Benchmark for MgRuSn4 (I4/mcm)

Lattice constant a: calculated: PBE 6.85 Å; PBEsol 6.738 Å; r2SCAN 6.783 Å | measured: 6.747 Å (diffraction)
Lattice constant c: calculated: PBE 11.39 Å; r2SCAN 11.29 Å; PBEsol 11.23 Å | measured: 11.181 Å (diffraction)
Volume: calculated: r²SCAN+rVV10 21.36 Å³/atom; rev-vdW-DF2 21.84 Å³/atom; PBEsol 21.27 Å³/atom; SevenNet-l3i5 (machine-learned potential) 22.25 Å³/atom; r2SCAN 21.64 Å³/atom; PBE 22.22 Å³/atom; PET-OMat-S (machine-learned potential) 22.28 Å³/atom | measured: 21.21 Å³/atom (diffraction)